First-principles data

Q: What does DFT (r2SCAN) give for ZnHg₃Cd₂Te₆ (P3m1, No. 156) (P3m1-ordered, unlike-pair fraction 10%)?
A: The volume is 34 Å³ per atom.

Task: estimate the DFT (r2SCAN) result for galena (lead(II) sulfide).
Answer: volume 27 Å³ per atom
In the lab, it shows a volume of 26.06 Å³/atom (250 K, diffraction).

Task: estimate the DFT (r2SCAN) result for RhRu₂ (C2/c, No. 15) ([001] axis strained uniaxially by -1.2%).
Answer: volume 14 Å³ per atom

Q: What does DFT (PBE) give for A15 triniobium aluminide?
A: The volume is 18 Å³ per atom.

Task: estimate the PET-OMAD-S (machine-learned potential) result for SnSi₄ (R-3m, No. 166).
Answer: volume 23 Å³ per atom

Task: estimate the PET-OMat-S (machine-learned potential) result for Pt₂SrAs₂ (P4/nmm, No. 129) ((100) in-plane biaxial strain of -1.6%).
Answer: volume 20 Å³ per atom

Q: What does DFT (PBE) give for Al₃Cu₂ (P-3m1, No. 164)?
A: The volume is 15 Å³ per atom.

Task: estimate the DFT (r2SCAN) result for ZrTi3Si3Ge (Pm) (+2.4% biaxial strain in the (001) plane).
Answer: volume 16 Å³ per atom

Task: estimate the DFT (PBEsol) result for Sn₄AuGd₂ (P-4m2, No. 115).
Answer: volume 25 Å³ per atom

Task: estimate the CHGNet 0.3.0 (machine-learned potential) result for PbSnO₃ (Amm2, No. 38) ((001) in-plane biaxial strain of -2.4%).
Answer: volume 14 Å³ per atom
Experimentally, unstrained PbSnO3 (Fd-3m) has a volume of 15.39 Å³/atom (diffraction).

Q: What does DFT (r2SCAN) give for Ge₅Se₄Te (C2/m, No. 12) (under 0.5 GPa)?
A: The volume is 23 Å³ per atom.

Q: What does DFT (PBE) give for Fe₂BiRuO₆ (R3, No. 146) (under 3 GPa)?
A: The volume is 12 Å³ per atom.